Formula & Symmetry & Case & Theory & Volume [Å3/atom] & measured \\
\hline
trigonal ordered Sn0.5Ge0.5 & P3m1 & - & PBEsol & 29 & - \\
Ir5Au & P4/mmm & - & PBEsol & 15 & - \\
SrS & R3m & - & rSCAN & 28 & SrS (Fm-3m): volume = 27.26 Å³/atom (diffraction) \\
CdCN2 & R-3m & - & PBEsol & 13 & volume = 13.10 Å³/atom (diffraction) \\
trigonal AgAlS2 & P3m1 & - & PET-MAD-S 1.6 (machine-learned potential) & 18 & volume = 18.14 Å³/atom (diffraction) \\
LaAg2Si2 & I4/mmm & - & r2SCAN & 20 & volume = 19.63 Å³/atom (diffraction) \\
TeO2 & Aea2 & - & rVV10 & 15 & TeO2 (P41212): volume = 14.66 Å³/atom (diffraction) \\
Mg2Hg2Se3Te & R3m & +2% biaxial strain in the (11-20) plane & vdW-DF3-opt2 & 30 & - \\